compound, symmetry, case, functional, remark, result, lab value
Ho3Sc3MnP4, P63mc, -, PBE, -, cell length a 8.689 Å; unit-cell parameter c 6.596 Å, -
ZrPbS, P4/nmm, -4.5% isotropic strain within the (001) plane, PET-OMAD-S (machine-learned potential), -, atomic volume 20.0 Å³/atom, -
HfNbCr2Al2C2, P3m1, using the NbMoCr2Al2C2 cell parameters, rSCAN, -, density of states N(E) averaged over approximately EF ± 0.2 eV 0.445 states/eV per atom, -
Ga5AlP4As2, P3m1, -0.8% uniaxial strain along [11-20], PBE, doubtful, me* 0.22 m0, -
PbZnSeTe, R3m, -, PBE, -, atomic volume 34.7 Å³/atom, -
CuPtMn2, F-43m, -, WC, not the ground state, net magnetic moment μ 1.81 μB/atom, -
PbCd2S3, Cmmm, -, PBE+rVV10L, -, computed band-gap energy 0.00 eV, -
B2NP, C2/m, at 1 GPa, HSE06@PBE, -, "computed direct gap Eg,dir 1.475 eV", -
Al6Sb5As, Pm, uniaxial strain ∥ [100]: -3%, PET-MAD-S 1.6 (machine-learned potential), -, elastic strain energy 5.803 meV per atom; uniaxial stress (tension positive) -2.204 GPa, -
ordered WTaS0.5Te3.5, Cm, -, rev-vdW-DF2, doubtful, density of states N(E) averaged over approximately EF ± 0.4 eV 0.510 states/eV per atom, -
Pb2ZrSnO6, I4/m, at 4 GPa, SevenNet-0 (machine-learned potential), -, atomic volume 13.9 Å³/atom, -
Ag3Cu3Sn2, Pm, -1% biaxial strain in the (100) plane, MACE-MPA-0 (machine-learned potential), -, atomic volume 16.9 Å³/atom, -
Ca2RuH6, Fm-3m, -, r²SCAN, -, computed band-gap energy 2.85 eV, -
ordered InP0.5As0.5, R3m, "+3% [11-20] uniaxial strain, lateral dimensions fixed", GFN1-xTB (tight binding), -, elastic strain energy 6.621 meV per atom; uniaxial stress (tension positive) 2.551 GPa, -
MgTi2O5, Pmmn, -, MACE-MPA-0 (machine-learned potential), -, atomic volume 12.6 Å³/atom, MgTi2O5 (Cmcm): volume 11.37 Å³/atom (diffraction)
BiVTe3, -, sheet, PBE, -, density of states N(E) averaged over approximately EF ± 0.2 eV 0.537 states/eV per atom; spin polarisation in the vicinity of the Fermi level 99.71 %; maximum site-projected spin moment 2.059 Bohr magnetons, -
ordered Ge1.5Si1.5N4, C2, uniaxial strain ∥ [100]: -1%, PET-MAD-S 1.6 (machine-learned potential), -, atomic volume 10.3 Å³/atom, -
molybdenum diselenide, -, "2D sheet, in-plane strain: +1%, biaxial", LDA, -, lowest zone-center optical phonon frequency (negative if imaginary) 169.7 cm-1, -
YAl4GaN6, P3m1, -, LDA, -, atomic volume 11.5 Å³/atom, -
potassium cobalt trifluoride, P4/mmm, uniaxial strain ∥ [100]: -1%, PBEsol, -, net magnetic moment μ 0.00 μB/atom, -
ZnTe, F-43m, -, PBEsol+D3(BJ)+SOC, -, atomic volume 27.0 Å³/atom, volume 28.22 Å³/atom (diffraction)
PbSnPSb, R3m, -, PBE, -, ΔHf 0.19 eV per atom, -
ordered TiSi0.5Ge0.5, Immm, -, r2SCAN+rVV10, doubtful: it includes the strain energy of another functional's geometry, ΔHf -0.51 eV per atom, -
TaWCSi, R3m, -, PBE, -, density of states N(E) averaged over approximately EF ± 0.2 eV 0.721 states/eV per atom; Fermi-surface average of vF 4.143 10⁵ m/s, -
V2O5, I4/mmm, at 5 GPa, MS2, -, density of states N(E) averaged over approximately EF ± 0.2 eV 0.243 states/eV per atom, -
cubic Laves phase ZrMo2, -, uniaxial strain ∥ [110]: +0.8%, r²SCAN, -, volumetric mass density 8.557 g/cm³; average nearest-neighbor distance ⟨dNN⟩ 2.835 Å; shortest bond length from Zr to its first coordination sphere 3.139 Å; longest Zr bond length in the first coordination shell 3.302 Å; average lateral strain -0.278 %, "unstrained ZrMo2 (C15 Laves, Fd-3m): density 8605 kg/m³ (polycrystal, X-ray density)"
ZrTi2N3, P-3m1, "ordered, space group P3m1, 17% unlike pairs", optB86b-vdW, -, density of states N(E) averaged over approximately EF ± 0.4 eV 0.379 states/eV per atom, -
α-cristobalite silicon dioxide, -, "+2.4% [100] uniaxial strain, lateral dimensions fixed", PBE, -, me* 0.82 m0, "SiO2 (amorphous): electron mass 0.5 m_e (film, tunnelling effective mass, thermally grown thin oxide, Fowler-Nordheim tunnelling)"
In2GaAs3, P63mc, "+1% (0001) biaxial strain, out-of-plane dimension fixed", LDA, -, elastic strain energy 2.360 meV per atom; mean in-plane normal stress in the tension-positive convention 1.427 GPa, -
Bi2TaOsO8, I-4, -, PBE, -, atomic volume 13.9 Å³/atom, -
ordered Sc0.5Ga0.5N, P4/mmm, using the ScInN2 cell parameters, LDA, -, elastic stiffness coefficient c44 130.5 GPa, -
ordered W0.25Mo0.75Se0.5Te1.5, P-6m2, -, rev-vdW-DF2, -, mh* (harmonic average over directions) 1.470 m0; G_VRH 32.08 GPa; Hill Young's modulus EH 76.76 GPa; elastic stiffness coefficient c11 139.3 GPa; elastic stiffness coefficient c12 31.22 GPa, -